Calculated properties

When full-Heusler SnTiPd2 is calculated with PBE, the volume is 16.9 Å³/atom. When Tm2S3 (space group R-3c) is calculated with PBE, the volume is 24.5 Å³/atom. Measurements on it find a volume of 24.11 Å³/atom (diffraction). When C2H7N (space group P21/c) is calculated with r²SCAN+rVV10, the volume is 7.3 Å³/atom. Experiment gives C2H7N (P21/c) a volume of 8.25 Å³/atom (180 K, diffraction). We ran PBE on BeCaSiO4 (space group I-4) and found that its volume is 11.8 Å³/atom.